HSE06@PBE run on zinc telluride (ZnTe), (110)-oriented surface, d_slab = 10.9 Å finished: calculated lowest direct band-gap energy E_dir = 2.398 eV; vs measured: bulk ZnTe (cubic, F-43m): band gap = 2.28 eV (300 K, direct)
LDA run on 1T-platinum diselenide, ultrathin sheet, N = 2 layers finished: calculated lowest direct band-gap energy E_dir = 0.730 eV
PBEsol+D3(BJ) run on Al3PAs2 (space group I-4m2, No. 119), (100)-oriented surface, d_slab = 8.0 Å finished: calculated lowest direct band-gap energy E_dir = 1.644 eV
PBE+D3(BJ) run on Sn4S7Se (space group Cm, No. 8), ultrathin sheet, number of layers: 1 finished: calculated lowest direct band-gap energy E_dir = 1.159 eV
HSE run on PbZnO2 (space group P4mm), sheet, 3 layers finished: calculated lowest direct band-gap energy E_dir = 2.522 eV
GGA-PBEsol run on wurtzite silver bromide (space group P63mc, No. 186), (11-20)-oriented surface, d_slab = 4.4 Å finished: calculated lowest direct band-gap energy E_dir = 2.113 eV; vs measured: bulk AgBr (phase not stated): smallest direct gap = 4.44 eV (4.2 K, exciton peak plus binding energy, optical absorption)
HSE06@PBE run on In5P4As (space group Imm2, No. 44), (100)-oriented surface, d_slab = 6.4 Å finished: calculated lowest direct band-gap energy E_dir = 1.424 eV
PBE0@PBE run on In2AlP2As (space group Cm, No. 8), (010)-oriented surface, d_slab = 4.1 Å finished: calculated lowest direct band-gap energy E_dir = 3.351 eV
r2SCAN+D3(BJ)-ATM run on LaYO3 (space group P-3m1), (11-20) surface, 3.8 Å film finished: calculated lowest direct band-gap energy E_dir = 3.369 eV
GGA-PBE run on HfSSe (space group P3m1, No. 156), ultrathin sheet, N = 2 layers finished: calculated lowest direct band-gap energy E_dir = 1.645 eV
HSE06@PBE run on layered hexagonal aluminum nitride (space group P63/mmc, No. 194), (11-20)-oriented surface, d_slab = 13.2 Å finished: calculated lowest direct band-gap energy E_dir = 3.209 eV; vs measured: AlN (F-43m): smallest direct gap = 5.93 eV (film, spectroscopic ellipsometry)
GGA-PBE run on strontium hydride (SrH2), (001)-oriented film, ~14 Å thick, outermost H replaced by Br finished: calculated lowest direct band-gap energy E_dir = 3.497 eV
HSE06@PBE run on hexagonal gallium(II) sulfide, ultrathin sheet, N = 4 layers finished: calculated lowest direct band-gap energy E_dir = 2.728 eV; vs measured: bulk GaS (P63/mmc): smallest direct gap = 2.8 eV (298 K, approximate one-photon absorption edge)
HSE06@PBE run on GeSnSSe (space group R3m, No. 160), (11-20)-oriented surface, d_slab = 8.0 Å finished: calculated lowest direct band-gap energy E_dir = 1.302 eV
LDA run on β-indium monoselenide, ultrathin sheet, number of layers: 1 finished: calculated lowest direct band-gap energy E_dir = 1.531 eV; vs measured: InSe (P63/mmc): band gap = 1.34 eV (as the energy of the lowest free exciton, at 17 K, by optical absorption, on a single crystal)
GGA-PBE run on silica (SiO2) (space group Pna21, No. 33) finished: calculated lowest direct band-gap energy E_dir = 5.642 eV; vs measured: SiO2 (P42/mnm): optical gap = 8.75 eV (single crystal, 290 K, optical absorption threshold)
HSE06@PBE run on AgLiS (space group Cmcm, No. 63), (100)-oriented surface, d_slab = 9.0 Å finished: calculated lowest direct band-gap energy E_dir = 3.019 eV
r2SCAN+D3(BJ) run on ScCdInO4 (space group R3m, No. 160) finished: calculated lowest direct band-gap energy E_dir = 1.775 eV
HSE06+D4 run on Ga2In3As5 (space group R3m), (11-20) surface, 6.3 Å film finished: calculated lowest direct band-gap energy E_dir = 1.283 eV
GGA-PBEsol run on In2GaP3 (space group Imm2, No. 44) finished: calculated lowest direct band-gap energy E_dir = 0.808 eV
r²SCAN run on AlBN2 (space group P3m1, No. 156), (11-20)-oriented surface, d_slab = 4.3 Å finished: calculated lowest direct band-gap energy E_dir = 2.082 eV
HSE06@PBE run on GeSiO4 (space group P21), (001) surface, 7.0 Å film finished: calculated lowest direct band-gap energy E_dir = 4.889 eV
HSE run on BeCdHgSe3 (space group P3m1, No. 156), (11-20)-oriented surface, d_slab = 4.1 Å finished: calculated lowest direct band-gap energy E_dir = 2.908 eV
HSE03 run on In3AlGaN2As3 (space group Cm, No. 8), (010)-oriented surface, d_slab = 5.8 Å finished: calculated lowest direct band-gap energy E_dir = 1.028 eV
HSE run on alpha-sodium aluminate finished: calculated lowest direct band-gap energy E_dir = 6.775 eV
rVV10 run on WSeTe (space group P63mc, No. 186) finished: calculated lowest direct band-gap energy E_dir = 1.204 eV
PBE0@PBE run on Li2Bi2Se3S (space group Imm2, No. 44), (100)-oriented surface, d_slab = 8.4 Å finished: calculated lowest direct band-gap energy E_dir = 1.854 eV
GGA-PBE run on CaHF (space group F-43m), (110) surface, 5.8 Å film finished: calculated lowest direct band-gap energy E_dir = 4.140 eV
PBE0@PBE run on rutile germanium dioxide, (100)-oriented surface, d_slab = 11.1 Å finished: calculated lowest direct band-gap energy E_dir = 4.672 eV; vs measured: bulk GeO2 (rutile, P42/mnm): band gap = 4.68 eV
GGA-PBE run on Hf2SnS3Se3 (space group Cm, No. 8) finished: calculated lowest direct band-gap energy E_dir = 0.805 eV
r²SCAN run on niobium iron antimonide half-Heusler finished: calculated lowest direct band-gap energy E_dir = 1.365 eV
GGA-PBE run on NaLiAl2O4 (space group C2/m, No. 12), (010)-oriented surface, d_slab = 4.3 Å finished: calculated lowest direct band-gap energy E_dir = 2.424 eV